Simulation summary

MACE-MPA-0+D3(BJ) (machine-learned potential) gives tetragonal B$_{3}$N$_{2}$P (I$\bar{4}$m2) (+2% biaxial strain parallel to (100)) an average volume per atom of 7.6 Å³/atom.
LDA gives B2 YZn (Pm-3m) (-1.5% uniaxial strain along [001]) an average volume per atom of 20.8 Å³/atom. As measured, unstrained YZn (Pm-3m) has a volume of 22.90 Å³/atom (diffraction).